Calculated properties

When a sheet of InGaSe₂ (bilayer, one layer rotated by 180°, Se directly above Se) is calculated with PET-OMAD-S+D3(BJ) (machine-learned potential), the adhesion energy between the two layers is 0.333 J m⁻².

When Y₂MnNiO₆ in P3̄m1 (superlattice, 2/2 stacking) is calculated with LDA (remark: doubtful: the k-mesh, or the interpolation on it, may be too coarse), the N(E) within ~0.4 eV of E_F is 0.288 states/eV per atom and the spin polarization near the Fermi level is 11.10 %.

When arsenic sulfoiodide (AsSI) in Pnma is calculated with PBE+D3(BJ), the effective mass of electrons is 0.24 m_0.

We ran PBE on BST 50/50 (BaSrTi₂O₆) in P4/mmm (superlattice, 1/1 stacking) and found that its effective mass of electrons is 0.58 m_0.

We ran SevenNet-0 (machine-learned potential) on scandium orthoniobate (ScNbO₄) in Cmmm and found that its atomic volume is 12.3 Å3/atom.

We ran PBE+SOC on BaFCl in P4/nmm and found that its atomic volume is 24.2 Å3/atom. In the lab, it shows a volume of 23.56 Å³/atom (diffraction).

When Mg₃In₃Ge₂ in Pm is calculated with PET-MAD-S 1.6 (machine-learned potential), the G_Hill is 14.07 GPa, the aggregate Young's modulus Y (VRH) is 38.06 GPa and the highest Gamma-point phonon wavenumber of the calculated cell is 249.7 cm-1.

We ran PBE on ZrTiN2 in P-3m1 (4 + 4 superlattice) and found that its N(E) within ~0.4 eV of E_F is 0.351 states/eV per atom.